Calculated properties

crystal, space group, case, theory, remark, result, experimental value
alpha-GeSe, Pnma, "sheet, 1 layer", optB88-vdW, -, electron affinity 3.68 eV, GeSe (Pnma): electron affinity 4.27 eV (ionisation energy less the band gap)
CaCd₂Sb₂, C2/m, -, MACE-MPA-0 (machine-learned potential), -, V/N 29.7 Å³ per atom, CaCd2Sb2 (P-3m1): volume 28.44 Å³/atom (diffraction)
Hf₃TaC₄, P4/mmm, -, PBEsol, -, cell length a 3.227 Å; c 9.106 Å, -
Ge₂SiN₄, Pm, "C_{N} (site 3 of 8), 1 out of 16", PBEsol, -, cell length a 7.947 Å; b-axis length 3.040 Å; c 7.907 Å; average nearest-neighbor distance at the 3-coordinate dopant site 1.868 Å; ΔV/V (per-atom volumes) 1.028 %, -
BiPO₄(001) surface, Cmcm, 3.6-Å-thick slab, SevenNet-0 (machine-learned potential), -, γ_surf 0.31 J m-2, -
PtSi₄(101) surface, P4/nbm, 7.3-Å-thick slab, PBEsol, -, work function φ 4.65 eV, -
Tl3NbSe4, I-43m, -, PBE, -, effective mass of electrons 1.23 m_0, -
V₂Te₃, R-3, -, PET-OMat-S (machine-learned potential), -, V/N 25.0 Å³ per atom, -
ilmenite-type ZnGeO₃(11-20) surface, R-3, 7.5-Å-thick slab, r2SCAN, -, electron affinity 4.97 eV, -
Na2PS3, C2/m, "(110) surface, 16.7 Å film", HSE06@PBE, -, calculated band gap Eg 3.94 eV, -
AuTl₂, I4/mcm, "neutral Cᵢ, 24-atom supercell, Tl-rich conditions", PET-OMAD-S (machine-learned potential), -, energy of formation 3.70 eV, -
Ta₂O₅(010) surface, Pmmn, 19.5-Å-thick slab, PBE, -, electron affinity 4.53 eV, Ta2O5 (phase not stated): electron affinity 3.3 eV
FePbGeTaO₆, F-43m, -, r2SCAN, -, largest on-site spin moment 4.140 Bohr magnetons, -
Fe₂CoNi₂, I4mm, "Al_{Fe} (next to 8 Fe and 4 Ni), 25% Al-doped", PBEsol, -, largest on-site spin moment 2.288 Bohr magnetons, -
NbS₂Cl₂, C2/m, "nanosheet, thickness of 2 layers", SevenNet-0+D3(BJ) (machine-learned potential), -, cleavage energy Ecl 0.34 J m-2, -
InGaSeS, -, nanosheet, PBEsol+D3, doubtful, hole effective mass (harmonic mean over directions) 3.410 m_0, -